Computed values

According to DFT (PBEsol), Zn3PBi (Pmmm) (at p = 16 GPa) has a computed band gap of 0.00 eV.
According to PBE0@PBE, spinel CdIn2O4 (Fd-3m) has a computed band gap of 3.02 eV.
At the HSE06 hybrid DFT level, TiHfBa2O6 (Fm-3m) (remark: doubtful: the cells may differ in a second way, such as a distortion that only some of them made, so their differences needn't come from the stated change) shows a computed band gap of 4.02 eV. Measurements on BaHf0.5Ti0.5O3 (alloy, amorphous) find an optical gap of 4.6 eV (film, spectroscopic ellipsometry).
According to PBE0@PBE, TaAlPb2O6 (P4/mmm) has a computed band gap of 3.53 eV.
At the PBE0 level, MoWS4 (P-6m2) shows a computed band gap of 2.03 eV. In the lab, MoWS4 (alloy, P63/mmc) shows a band gap of 1.4 eV (photoluminescence at ambient conditions).
According to optB88-vdW, AlInAs2 (P-3m1) (at 3 GPa) has a computed band gap of 0.00 eV.
According to HSE06 hybrid DFT, a 2D sheet of vanadia (V2O5) has a computed band gap of 3.66 eV.
At the HSE06 hybrid DFT level, a sheet of HfSSe shows a computed band gap of 1.57 eV.
At the DFT (PBEsol) level, tetragonal Ba-122 (I4/mmm) (-1.6% strain applied along the [001] axis) shows a computed band gap of 0.00 eV. In experiments on unstrained BaFe2As2 (phase not stated), the band gap is 0 eV (a metal, no gap).
According to HSE06 hybrid DFT, LuYLa2O6 (Pm) ((100) biaxial strain, ε = -0.8%) has a computed band gap of 5.52 eV.
At the vdW-DF2 level, zinc-blende GaSb (F-43m) (+4.5% biaxial strain in the (001) plane, other dimensions held) shows a computed band gap of 0.00 eV. As measured, unstrained GaSb (sphalerite, F-43m) has a band gap of 0.7 eV.
According to HSEsol, ferroelectric orthorhombic zirconium oxide has a computed band gap of 5.49 eV. In experiments on ZrO2 (phase not stated), the band gap is 5.8 eV (gate oxide).